{"formula": "ordered GaTe0.25Se0.75", "sg": "P3m1", "case": "neutral hydrogen interstitial (H_i), 32-atom supercell, referenced to the pure elements", "xc": "PBE+D3(BJ)", "remark": "doubtful", "E_form [eV]": 1.24}
{"formula": "RhPb2(101)", "sg": "I4/mcm", "case": "6.6 Å thick film", "xc": "PET-OMat-S (machine-learned potential)", "surface formation energy [J m-2]": 0.55}
{"formula": "GeSiO4", "sg": "C2221", "xc": "optB88-vdW", "remark": "doubtful: it includes the strain energy of another functional's geometry", "E_form [eV/atom]": -2.13}
{"formula": "Al2NP", "sg": "R3m", "case": "(11-20) surface, 6.9 Å film", "xc": "r2SCAN meta-GGA", "ionization potential [eV]": 5.46}
{"formula": "Ni4SiGeO8", "sg": "F-43m", "xc": "DFT (PBEsol)", "average volume per atom [Å3/atom]": 9.5}
{"formula": "AgAuF4", "sg": "Fmmm", "case": "Pb substituting for Ag, 1 in 4", "xc": "r2SCAN+D3(BJ)", "theoretical widest band gap in the vicinity of the Fermi level [eV]": 1.496, "theoretical highest occupied to lowest unoccupied eigenvalue gap [eV]": 0.000}
{"formula": "PdCo2Si6(10-11)", "sg": "P-3m1", "case": "6.2 Å thick film", "xc": "DFT-LDA", "surface formation energy [J m-2]": 1.37}
{"formula": "W4Ge3Si5", "sg": "Cm", "case": "Mo substituting for W (site 2 of 4), 1 in 12", "xc": "r2SCAN+SOC", "remark": "doubtful: it includes the strain energy of another functional's geometry", "substitution energy [eV]": -0.67}
{"formula": "MgGeO3", "sg": "C2/m", "xc": "rigid-ion Morse (force field)", "remark": "without LO-TO splitting", "highest Γ-point phonon frequency [cm⁻¹]": 886, "lab value": "MgGeO3 (R-3): highest zone-centre phonon = 719 cm⁻¹ (powder, 293 K, Raman spectroscopy)"}
{"formula": "ordered Sn0.25Ge0.75", "sg": "P63mc", "case": "gallium-for-germanium substitution (GaGe) (next to 3 Ge and 1 Sn), doped with 16.7% gallium", "xc": "r2SCAN meta-GGA", "electronic DOS in a window of about ±0.4 eV centered on the Fermi energy [states/eV per atom]": 0.262}
{"formula": "MgTiB4", "sg": "P6/mmm", "case": "carbon-for-boron substitution (CB), doped with 25% carbon", "xc": "r2SCAN meta-GGA", "electronic DOS in a window of about ±0.4 eV centered on the Fermi energy [states/eV per atom]": 0.241}
{"formula": "NiSi2(111)", "sg": "Fm-3m", "case": "12.4 Å thick film", "xc": "DFT (PBE)", "vacuum work function [eV]": 4.50, "lab value": "NiSi2 (Fm-3m): work function = 5.03 eV"}
{"formula": "Ti3CN2", "sg": "P-3m1", "xc": "DFT (PBEsol)", "remark": "without LO-TO splitting", "highest Γ-point phonon frequency [cm⁻¹]": 661}
{"formula": "orthorhombic PtSi", "sg": "Pnma", "case": "(001) surface, 5.9 Å film", "xc": "DFT (PBEsol)", "electronic DOS in a window of about ±0.2 eV centered on the Fermi energy [states/eV per atom]": 0.523}
{"formula": "2H-WSSe", "case": "isolated sheet, number of layers: 3", "xc": "PBE+D3(BJ)", "mean nearest-neighbour (NN) spacing [angstrom]": 2.453, "thickness d from the bottommost to the topmost atom [angstrom]": 15.77, "mean interlayer d-spacing [angstrom]": 6.251}
{"formula": "SnPb3TeSe3", "sg": "Cm", "case": "antimony-for-tellurium substitution (SbTe), substitution level 1/4", "xc": "DFT (PBE)", "remark": "doubtful", "substitution energy [eV]": 0.90}
{"formula": "MgPb(100)", "sg": "Pmma", "case": "8.0 Å thick film", "xc": "r2SCAN+rVV10", "remark": "doubtful: the k-mesh, or the interpolation on it, may be too coarse", "electronic DOS in a window of about ±0.2 eV centered on the Fermi energy [states/eV per atom]": 0.592}
{"formula": "tetragonal ZrO2", "xc": "SevenNet-0 (machine-learned potential)", "average volume per atom [Å3/atom]": 11.8, "lab value": "volume = 11.13 Å³/atom (diffraction)"}
{"formula": "TaSiC2", "sg": "P3m1", "case": "arsenic-for-carbon substitution (AsC) (next to 3 Si and 1 Ta), substitution level 1/18", "xc": "DFT (PBE)", "length of lattice vector a [angstrom]": 3.247, "unit cell dimension c [angstrom]": 5.608, "average bond length at the dopant site (4 nearest neighbors) [angstrom]": 2.398, "per-atom volume change ΔV/V0 [%]": 2.750}
{"formula": "GeHfO4(100)", "sg": "Cmmm", "case": "6.6 Å thick film", "xc": "DFT (PBE)", "mean nearest-neighbour (NN) spacing [angstrom]": 1.890, "geometric slab thickness excluding atomic radii [angstrom]": 6.272, "shortest interatomic distance [angstrom]": 1.766}
{"formula": "GeBiSbTe4", "sg": "R3m", "case": "isolated sheet, layer number N = 1", "xc": "optB88-vdW", "remark": "doubtful", "CBM depth below vacuum [eV]": 5.20}
{"formula": "TiPtSi2", "sg": "Pmc21", "xc": "r2SCAN meta-GGA", "E_form [eV/atom]": -0.52}
{"formula": "TaNbRu2", "sg": "P4/mmm", "case": "(110) surface, 6.4 Å film", "xc": "r2SCAN meta-GGA", "surface formation energy [J m-2]": 2.54}
{"formula": "3R-MoSSe", "sg": "R3m", "case": "isolated sheet, number of layers: 4", "xc": "MACE-MPA-0+D3(BJ) (machine-learned potential)", "cleavage energy [J m-2]": 0.58}